Simulation summary

- Sr4Ru6O18Cl [I23, #197]: DFT-r2SCAN volume 13.7 Å³ per atom
- TiV2Si6 [C222, #21]: DFT-r2SCAN volume 13.0 Å³ per atom
- TaAl [Cmcm, #63]: DFT-r2SCAN volume 16.5 Å³ per atom
- V3CrMn4 [P4/mmm]: DFT-r2SCAN volume 13.6 Å³ per atom
- U4Ru7As6 [Im-3m]: DFT-r2SCAN volume 17.1 Å³ per atom; vs measured: volume 16.85 Å³/atom (diffraction)
- C11H18N2O2 [P-1]: r2SCAN+rVV10 volume 7.9 Å³ per atom
- Hf4IrGa3 [Pmm2, #25]: DFT-r2SCAN volume 18.5 Å³ per atom
- MgScGaO4 [Imma]: DFT-r2SCAN volume 10.9 Å³ per atom